First-principles data

Y₃MgC (space group Pm3̄m) was studied in vdW-DF-cx, where its volume equals 24.2 A^3/atom.

Within DFT (PBEsol), MgRh₃Ca₂ (space group R3̄m) is found to have a volume of 18.2 A^3/atom.

Within optB88-vdW, Mo₂SSeTe₂ (space group Pm) is found to have a volume of 23.7 A^3/atom.

Within HSE06 hybrid DFT, B₄P₃Sb (space group P3m1) is found to have a volume of 13.1 A^3/atom.

Within r2SCAN+SOC, Cu₃HfSe₄ (space group P4̄3m) is found to have a volume of 23.0 A^3/atom.

AlPt₃ (space group Pm3̄m) (-1.5% [111] uniaxial strain) was studied in HSE06 hybrid DFT, where its volume equals 14.5 A^3/atom.

AlCa₃N₃ (space group P4/mmm) was studied in HSE06 hybrid DFT, where its volume equals 16.3 A^3/atom.

CsRb2InCl6 (space group R3) was studied in HSE06 hybrid DFT, where its volume equals 37.1 A^3/atom.

Within optPBE-vdW, CuPdTi (space group I4mm) is found to have a volume of 14.7 A^3/atom.

CsZn4BiAs2 (space group P4/mmm) (+2% uniaxial strain along [001]) was studied in DFT (PBEsol), where its volume equals 24.7 A^3/atom.

Within r2SCAN meta-GGA, GaCu₂Mg (space group P4/mmm) is found to have a volume of 14.0 A^3/atom.

LuY₃Mg₂ (space group P4/mmm) was studied in MACE-MPA-0 (machine-learned potential), where its volume equals 28.9 A^3/atom.

AsTe₂ (space group C2/m) was studied in r2SCAN+D3(BJ), where its volume equals 29.3 A^3/atom.

Within rMS-RPBEl, SnCd₄SiO₈ (space group F4̄3m) is found to have a volume of 13.4 A^3/atom.

Ta₃B₄ (space group Immm) was studied in HSE06 hybrid DFT, where its volume equals 10.3 A^3/atom. In experiments on it, the volume is 10.30 Å³/atom (diffraction).

CdMgCs₂AsP (space group I2₁2₁2₁) was studied in HSE06 hybrid DFT, where its volume equals 31.0 A^3/atom.